Calculated properties

chalcopyrite magnesium silicon diphosphide by r2SCAN+rVV10 => cell volume per atom 20.7 A^3/atom [experimental value: volume 20.65 Å³/atom (diffraction)]
1T-titanium(IV) selenide by DFT-LDA (remark: the same as without the splitting, since it is a metal in LDA) => maximum phonon frequency at Γ with the non-analytical term correction 316 cm^-1
wurtz-stannite AgCd2GaS4 by optB86b-vdW => cell volume per atom 23.4 A^3/atom [experimental value: volume 23.30 Å³/atom (293 K, diffraction)]
cubic cerium hexaboride [Pm-3m] by LAK => unit-cell edge length a 4.153 Å [experimental value: a = 4.141 Å (cubic hexaboride)]
orthorhombic rubidium tetrachlorocuprate(II) [Cmce] by MS2 => net magnetization 0.14 μB per atom
Be3Mn4Si3O12S [P-43n] by LAK => elastic constant C33 179 GPa, elastic constant C44 57.7 GPa, elastic constant C66 57.7 GPa
C15 GdPt2 by rev-vdW-DF2 => site-resolved spin magnetic moment of Gd 6.93 Bohr magnetons
TiCoSn [F-43m] by rVV10 => cell volume per atom 17.9 A^3/atom [experimental value: volume 17.97 Å³/atom (diffraction)]
La2Ti2O7 [P21] by r2SCAN+D4 => low-frequency dielectric constant 57.3 [experimental value: static permittivity 46 (perovskite layer, ceramic, 298 K, textured, free (unclamped))]
γ′-trinickel aluminide by B3LYP => θD 490 K [experimental value: Debye temperature 462 K (from elastic constants, from measured elastic moduli)]
ferroelectric lithium metaniobate [R3c] by RPBE => low-frequency dielectric constant 33.6 [experimental value: static permittivity 28 (single crystal, 298 K, component along modulating field)]
Nb2CAs MAX phase [P63/mmc] by r2SCAN+rVV10 => bulk elastic modulus 221 GPa [experimental value: bulk modulus 224 GPa (295 K, synchrotron X-ray diffraction in a diamond anvil cell to 41 GPa)]